Task: estimate the DFT (r2SCAN) result for the (11-20) facet of NbSi2C3 [P3m1] (7.9 Å film) (remark: doubtful: it includes the strain energy of another functional's geometry).
Answer: surface energy 2.10 J/m²

Task: estimate the DFT (r2SCAN) result for the (110) surface of AlN [F-43m] (9.3 Å film).
Answer: ionization potential 5.90 eV
Experimentally, AlN (P63mc) has an ionisation energy of 9.5 eV (air-exposed epitaxial film, unchanged after sputter and anneal, synchrotron ARUPS).

Task: estimate the r2SCAN+SOC result for Sn-site Sb (SbSn) (site 1 of 2) in MoWSn2S8 [Pmm2] (1 in 4).
Answer: density of states within about 0.4 eV of the Fermi level 0.295 states/eV per atom

Task: estimate the hybrid DFT (HSE06) result for the (0001) facet of hexagonal sodium antimonide (9.5 Å film).
Answer: ionization potential 3.18 eV
When Na3Sb (P63/mmc) is measured, the ionisation energy is 3.1 eV (film, photoelectric threshold energy, photoemission threshold).

Task: estimate the revTPSS result for CoNiCu [P3m1].
Answer: density of states within about 0.4 eV of the Fermi level 1.005 states/eV per atom, spin polarisation near the Fermi level -65.04 % and largest spin moment on one atom 1.659 μB

Q: What does hybrid DFT (HSE06) give for the (11-20) facet of ilmenite sodium antimonate (5.3 Å film) (remark: doubtful: the cells may differ in a second way, such as a distortion that only some of them made, so their differences needn't come from the stated change)?
A: The theoretical band gap is 3.98 eV.
In experiments on bulk NaSbO3 (ilmenite, R-3), the band gap is 3.6 eV.

Task: estimate the DFT (PBEsol) result for Al2GaInO6 [Pm].
Answer: density 5.159 g/cm³, mean distance to the nearest neighbour 1.868 Å, lattice constant a 5.986 Å, lattice constant b 3.052 Å, lattice constant c 12.16 Å and β of the conventional cell 104.1 °

Q: What does DFT (PBEsol) give for FeB-type NiY (remark: doubtful: it includes the strain energy of another functional's geometry)?
A: The energy of formation is -0.42 eV per atom.

Task: estimate the DFT (LDA) result for α-tin [Fd-3m].
Answer: volume 33.0 Å³ per atom
In experiments on it, the volume is 34.19 Å³/atom (diffraction).

Task: estimate the DFT (PBE) result for O-site N (NO) (5-fold site) in BST50 [R3m] (16.7% N).
Answer: theoretical widest gap near the Fermi level 0.610 eV and theoretical gap between filled and empty levels 0.000 eV
In the lab, Ba0.5Sr0.5TiO3 (alloy, Pm-3m) shows an optical gap of 3.96 eV (film).

Task: estimate the revTPSS result for the (100) facet of silica [P21] (13.1 Å film) (remark: doubtful: it includes the strain energy of another functional's geometry).
Answer: surface energy 1.84 J/m²
Experiment gives SiO2 (phase not stated) a mean surface energy of 0.287 J/m² (surface free energy in vacuo).

Task: estimate the DFT (PBE) result for the (11-20) surface of ZrTiN2 [R-3m] (7.8 Å film).
Answer: surface energy 2.50 J/m²